rev-vdW-DF2 predicts that InBN2 in P-3m1 has an electronic DOS in a window of about ±0.2 eV centered on the Fermi energy of 0.181 states/eV per atom.

Measurements on unstrained CuAlCr4S8 (F-43m) find an ordered moment of 2.2 μB (for Cr, 2 K, powder neutron diffraction). PBE predicts that cubic copper aluminum chromium sulfide (CuAlCr₄S₈) in F-43m, No. 216 (-1.5% equibiaxial strain in (001)) has a maximum spin magnetic moment on a single atom of 2.644 Bohr magnetons, an energy relative to the unstrained structure of 3.666 meV per atom and an average in-plane stress (tensile positive) of -2.248 GPa.

r2SCAN predicts that monoclinic ordered Zr₀.₅Ti₀.₅O₂ in Pc, No. 7 (remark: doubtful) has an electron band mass of 1.94 m_e.

LDA predicts that tetragonal lead strontium tin oxide (PbSrSn₂O₆) in P4/mmm, No. 123 has a ΔEf of -2.09 eV per atom.

PBE0 predicts that rhombohedral ordered Sn₀.₇₅Ge₀.₂₅Te in R3m, No. 160 (+1.2% equibiaxial strain in (10-10)) has a calculated energy band gap of 0.88 eV.

PET-OMat-S (machine-learned potential) gives orthorhombic GaAlPBi in Pmm2, No. 25 a compression modulus of 53 GPa.

PBE predicts that rhombohedral ordered MgS₀.₆Se₀.₄ in R3m, No. 160 has a reciprocal of the direction-averaged inverse hole effective mass of 0.759 m_e.

PBE+U gives LiLuCr2O6 in Pmn21 a V/N of 10.1 Å^3/atom.

GFN1-xTB (tight binding) gives monoclinic tin silicide (SnSi₅) in P2/m, No. 10 a V/N of 23.3 Å^3/atom.

LDA predicts that hexagonal molybdenum tin sulfide (Mo₃SnS₈) in P-6m2, No. 187 (remark: doubtful: it includes the strain energy of another functional's geometry) has a ΔEf of -0.79 eV per atom.

LDA predicts that orthorhombic ordered In₀.₅Ga₀.₅Se₀.₅Te₀.₅ in Fmmm, No. 69 (remark: doubtful: it includes the strain energy of another functional's geometry) has a relative energy vs. Ima2 ordering of 4.691 meV per atom.

PBEsol predicts that PtNiGeSi in P21/m has a V/N of 14.1 Å^3/atom.

MACE-MPA-0+D3(BJ) (machine-learned potential) gives tetragonal ordered Hf₀.₅Zr₀.₅O₂ in P-4m2, No. 115 (+1.2% equibiaxial strain in (001)) a V/N of 11.5 Å^3/atom.

As measured, Sb (Pm-3m) has a volume of 31.55 Å³/atom (diffraction). PBEsol gives cubic Sb in Pm-3m, No. 221 a V/N of 28.7 Å^3/atom.

In the lab, SrTiO3 (Pm-3m) shows a formation enthalpy of -1672.4 kJ/mol (298 K). revPBE predicts that tetragonal SrTiO₃ has a ΔEf of -3.14 eV per atom.

Measurements on Te (P3121) at ambient pressure find a volume of 34.00 Å³/atom (diffraction). PBE+D3(BJ) gives trigonal Te (at 4 gigapascals) a V/N of 29.3 Å^3/atom.

SevenNet-0 (machine-learned potential) gives FePtNi2 in Pmm2 a VRH shear modulus G of 50.05 GPa, a Young's modulus E in the Hill approximation of 135.0 GPa, a Poisson's ratio (Voigt–Reuss–Hill average) of 0.349, a speed of sound (longitudinal, polycrystalline) of 4.165 km/s, a transverse acoustic velocity vT in polycrystalline form of 2.007 km/s and a Debye temperature from elastic constants of 290.9 K.

PBE predicts that rhombohedral GeSi₅C₅Sn in R3, No. 146 (+2% biaxial strain in (0001), no Poisson relaxation) (remark: without LO-TO splitting) has a highest-frequency Γ mode without LO–TO splitting of 725 cm-1.

In experiments on unstrained ZrN (fcc, Fm-3m), the density is 7.32 g/cm³. r2SCAN gives rock-salt ZrN in Fm-3m (+1.2% biaxial strain in the (001) plane) a mass per unit volume of 7.102 g/cm³, a mean distance to the closest neighbouring atom of 2.283 Å, a minimum first-shell distance around N of 2.283 Å, a longest center-to-vertex distance in the N coordination polyhedron of 2.321 Å and a lattice strain Δd/d0 of the (001) planes of -0.479 %.

r2SCAN gives trigonal ordered Sn₀.₂₅Si₁.₇₅GeC in P3m1, No. 156 (at 5 gigapascals) (remark: doubtful: the cells may differ in a second way, such as a distortion that only some of them made, so their differences needn't come from the stated change) an electronic DOS in a window of about ±0.4 eV centered on the Fermi energy of 0.264 states/eV per atom.

PBEsol gives tetragonal cobalt nickel silicide (Co₂NiSi₆) in I4/mmm, No. 139 (+1% equibiaxial strain in (001)) a lattice strain Δd/d0 of the (001) planes of -1.143 %.

HSE06@PBE gives monoclinic K-Ag-Au-Bi compound K₄AgAuBi₂ in C2/m, No. 12 (+1% biaxial strain in (100), no Poisson relaxation) a calculated energy band gap of 1.36 eV.

Experimentally, ZrTe2 (P-3m1) at ambient pressure has a = 3.946, c = 6.624 Å (single crystal, single-crystal X-ray diffraction) and a density of 6.38 g/cm³. PBE+D3(BJ) gives ZrTe2 in P-3m1 (at 2 GPa) a cell parameter a of 3.814 Å, a length of lattice vector c of 6.432 Å, a mass per unit volume of 7.098 g/cm³, a mean distance to the closest neighbouring atom of 2.868 Å, a minimum first-shell distance around Zr of 2.868 Å and a longest center-to-vertex distance in the Zr coordination polyhedron of 2.868 Å.

PBE predicts that a sheet of SnGeS2TeSe (+3% uniaxial strain in its plane, at right angles to a shortest lattice vector, other dimensions held) has a mean distance to the closest neighbouring atom of 2.588 Å, a thickness between the outermost atoms of 3.899 Å, a minimum first-shell distance around Te of 2.849 Å and a longest center-to-vertex distance in the Te coordination polyhedron of 2.973 Å.